crystal & space group & case & measured & functional & remark & result \\
\hline
Sr3Ru2SnO9 & P4/mmm & -2% biaxial strain in the (110) plane & - & GGA-PBE & - & lattice parameter a 4.010 Å; c 11.83 Å; ρ$_{calc}$ 6.353 g/cm3; mean nearest-neighbour distance 2.136 Å; shortest bond length from Ru to its first coordination sphere 1.922 Å; longest Ru–X distance (X = first-shell neighbor) 2.005 Å \\
antifluorite Li$_{2}$O & - & - & volume = 8.22 Å³/atom (diffraction) & MACE-MPA-0+D3(BJ) (machine-learned potential) & - & average volume per atom 8 A^3/atom \\
gallium aluminum antimonide (GaAl$_{2}$Sb$_{3}$) & No. 44 & uniaxial [010] strain of -1% & - & GGA-PBE & - & average volume per atom 30 A^3/atom \\
As$_{4}$P$_{3}$Cl$_{3}$ & No. 7 & +1.5% equibiaxial strain in (001) & - & PBE+D3(BJ) & - & longest Cl–X distance (X = first-shell neighbor) 2.330 Å \\
MgSiN$_{2}$ & No. 160 & - & MgSiN2 (Pna21): smallest direct gap = 6.35 eV (film, optical transmittance) & GGA-PBE & - & calculated lowest direct band-gap energy E$_{dir}$ 1.452 eV \\
Nb2B & P-3m1 & on the lattice of Nb2C & - & r²SCAN & - & density of states N(E) averaged over approximately E$_{F}$ ± 0.2 eV 0.553 states/eV per atom; avg. Fermi velocity v$_{F}$ 4.543 10⁵ m/s \\
Fe2Pt3PdNi2 & Pmm2 & on the lattice of Fe2Co3PdNi2 & - & GGA-PBE & doubtful & density of states N(E) averaged over approximately E$_{F}$ ± 0.2 eV 0.953 states/eV per atom \\
TaMo intermetallic & No. 166 & +3% equibiaxial strain in (0001) & - & rev-vdW-DF2 & doubtful & E(ε) − E(0) 29.63 meV/atom \\
triclinic WCuO$_{4}$ & - & - & - & r²SCAN & - & net spin moment 0.2 μB per atom \\
RbSr2AsBr2 & P-6m2 & - & - & GGA-PBEsol & without LO-TO splitting & highest phonon wavenumber at q = 0 (without LO–TO splitting) 180 1/cm \\
titanium nitride (TiN) & - & +2% equibiaxial strain in (110) & - & GGA-PBE & - & density of states N(E) averaged over approximately E$_{F}$ ± 0.2 eV 0.445 states/eV per atom; avg. Fermi velocity v$_{F}$ 6.704 10⁵ m/s; E(ε) − E(0) 13.00 meV/atom; mean biaxial stress (tension positive) 10.66 GPa \\
TiGe2 & Immm & - & TiGe2 (Fddd): band gap = 0 eV (metallic, no gap) & GGA-PBEsol & - & calculated band gap 0.0 eV \\
titanium iridium oxide (TiIrO$_{4}$) & No. 14 & uniaxial [001] strain of -1% & - & GGA-PBEsol & - & density of states N(E) averaged over approximately E$_{F}$ ± 0.4 eV 0.380 states/eV per atom; E(ε) − E(0) 0.622 meV/atom; axial stress under uniaxial loading (tensile positive) -1.748 GPa \\
CsRbAgInI6 & F-43m & - & - & PET-MAD-S 1.6 (machine-learned potential) & - & E$_{f}$ -1.2 eV per atom \\
Al$_{2}$Cu intermetallic & No. 164 & - & Al2Cu (θ, I4/mcm): density = 4.27 g/cm³ & GGA-PBE & - & lattice parameter a 2.874 Å; c 6.200 Å; ρ$_{calc}$ 4.401 g/cm3; mean nearest-neighbour distance 2.576 Å \\
ordered Sn$_{0.5}$Ge$_{0.5}$S & No. 8 & - & - & GW (G₀W₀@LDA) & doubtful: the step to a band edge, which was taken from another method's bands, may not hold here & calculated band gap 0.0 eV \\
hexagonal BiNa$_{3}$ & No. 194 & - & - & SevenNet-l3i5 (machine-learned potential) & - & average volume per atom 32 A^3/atom \\
tantalum ruthenium nitride (Ta$_{5}$RuN$_{6}$) & No. 146 & P = 6 GPa & - & GGA-PBEsol & - & lattice parameter a 5.361 Å; c 17.84 Å; ρ$_{calc}$ 12.22 g/cm3; mean nearest-neighbour distance 1.979 Å; average distance from the Ru site to its 4 nearest neighbors 2.071 Å \\
Bi2Se2Te & - & sheet, +1.5% biaxial strain in its plane & - & PBE+D3(BJ) & - & E(ε) − E(0) 3.417 meV/atom; mean in-plane 2D stress (positive = tensile) 1.149 N/m \\
Cd$_{2}$AuAg intermetallic & No. 225 & - & - & r²SCAN & - & density of states N(E) averaged over approximately E$_{F}$ ± 0.2 eV 0.241 states/eV per atom; avg. Fermi velocity v$_{F}$ 15.02 10⁵ m/s \\
RbO3Cl & R3m & +1.6% uniaxial strain along [1-100], other dimensions held & unstrained RbO3Cl (R3m): refractive index = 1.484 (at 589 nm, along c) & GGA-PBE & - & lowest Γ-point phonon frequency excluding acoustic modes (imaginary reported as negative) 67.68 1/cm; relative permittivity ε$_{r}$ (electronic contribution, averaged over directions) 2.276; direction-averaged n(0) 1.509 \\
alpha-Fe & - & +3% equibiaxial strain in (111) & unstrained Fe (Im-3m): volume = 11.84 Å³/atom (diffraction) & MEAM (force field) & - & average volume per atom 12 A^3/atom \\
Ni$_{3}$Fe intermetallic & No. 59 & - & - & r²SCAN & doubtful: it includes the strain energy of another functional's geometry & total energy with respect to the R$\bar{3}$m structure -81.97 meV/atom \\
TiMoSe4 & P-6m2 & +0.75% uniaxial strain along [0001] & - & r²SCAN & - & density of states N(E) averaged over approximately E$_{F}$ ± 0.2 eV 0.157 states/eV per atom \\